Computed values

| Crystal | Symmetry | System | Theory | Remark | Calculated energy gap [eV] | expt. |
|---|---|---|---|---|---|---|
| RbNbO3 | R3m | - | DFT-LDA | - | 2.78 | - |
| Ba1 Hf1 N4 W1 | P2₁/m | (110) slab, film thickness 7.9 Å | hybrid DFT (HSE06) | - | 2.86 | - |
| Pt7 Sb2 Sn1 | I4/mmm | - | DFT (PBEsol) | - | 0.00 | - |
| Nb1 Ni3 | R3̄m | - | hybrid DFT (HSE06) | - | 0.00 | - |
| In1 Pd2 Sr1 | R3̄m | - | r2SCAN+SOC | - | 0.00 | - |
| AgIrTe2 | R-3m | - | GW (G0W0@HSE06) | doubtful: the step to a band edge, which was taken from another method's bands, may not hold here | 1.04 | - |
| Rb₂HfCl₆ (rubidium hafnium chloride) | - | thin (101̄1)-oriented layer, ~12 Å slab cut parallel to {111} of the cubic parent structure, with Cs occupying the outermost Rb sites | hybrid DFT (HSE06) | - | 5.59 | - |
| AsP | P21/m | sheet, 1 layer | MS1 | - | 1.93 | bulk AsP (alloy, Cmce): band gap 0.23 eV (FTIR absorption) |
| Fe1 Ru2 V5 | I4/mmm | (100) slab, film thickness 4.1 Å | DFT (r2SCAN) | - | 0.00 | - |
| Pt1 V7 | I4/mmm | (100) slab, film thickness 4.2 Å | hybrid DFT (HSE06) | - | 0.00 | - |
| TaNbSi | Fmmm | (110) surface, 8.8 Å film | HISS+SOC | - | 0.00 | - |
| Sn1 Te3 | P4/mmm | - | hybrid DFT (HSE06) | - | 0.00 | - |
| Sc2Ga3AlN6 | C2/m | (100) surface, 13.6 Å film | HISS+SOC | - | 2.60 | - |
| Pd3Ag8 | C2/m | (001) surface, 9.8 Å film | WC | - | 0.00 | - |
| Ca4 Sr3 Zn1 | P4/mmm | (110) slab, film thickness 8.2 Å | hybrid DFT (HSE06) | - | 0.00 | - |
| Al4 N3 P1 | Pm3̄m | - | DFT (r2SCAN) | - | 1.23 | - |
| B2 Co2 Hf1 | I4/mmm | (100) slab, film thickness 3.4 Å | hybrid DFT (HSE06) | - | 0.00 | - |
| Co5 Fe1 Zn2 | I4/mmm | - | hybrid DFT (HSE06) | - | 0.00 | - |
| Zr3RhCu2Al3 | P-62m | - | DFT (r2SCAN) | - | 0.00 | - |
| Mg2 Pd2 Sc1 | P3̄m1 | (101̄0) slab, film thickness 11.7 Å | hybrid DFT (HSE06) | - | 0.00 | - |
| Al2 As2 Ga1 Sb1 | Imm2 | (010) slab, film thickness 12.4 Å | EV93 | - | 0.87 | - |
| Au2 Rb2 Se1 Te1 | Amm2 | (010) slab, film thickness 10.5 Å | HSEsol | doubtful: the cells may differ in a second way, such as a distortion that only some of them made, so their differences needn't come from the stated change | 2.39 | - |
| Ag3 Au4 Pd1 | - | thin (100)-oriented layer, ~10 Å thick ({110} of the parent tetragonal lattice), outermost Ag replaced by Cu | HISS | - | 0.00 | - |
| Al5 Ni2 | C2/c | (001) slab, film thickness 13.2 Å | hybrid DFT (HSE06) | - | 0.00 | - |
| I1 S2 Sb1 Sr1 | P2₁/m | (110) slab, film thickness 8.4 Å | HISS | doubtful: the cells may differ in a second way, such as a distortion that only some of them made, so their differences needn't come from the stated change | 3.23 | - |
| K2 Pt1 | Fm3̄m | (311) slab, film thickness 11.3 Å | HISS | - | 1.40 | - |
| Au1 Ni3 Sn6 | R3̄m | (112̄0) slab, film thickness 8.5 Å | v2-sregTM | - | 0.00 | - |
| Hg2 O1 Rb4 | C2/m | (110) slab, film thickness 12.4 Å | hybrid DFT (HSE06) | - | 0.00 | - |
| half-Heusler ThRhSb | - | (110) slab, film thickness 4.7 Å | DFT (PBEsol) | - | 0.49 | - |
| Ba1 P1 Pd1 | P6̄m2 | (112̄0) slab, film thickness 6.2 Å | hybrid DFT (HSE06) | - | 0.00 | - |
| PNF2 | Cmc21 | - | r2SCAN+D3(BJ) | - | 6.59 | - |
| Ba1 Ca1 Li2 P2 | P3̄m1 | (112̄0) slab, film thickness 8.8 Å | DFT-LDA | - | 1.20 | - |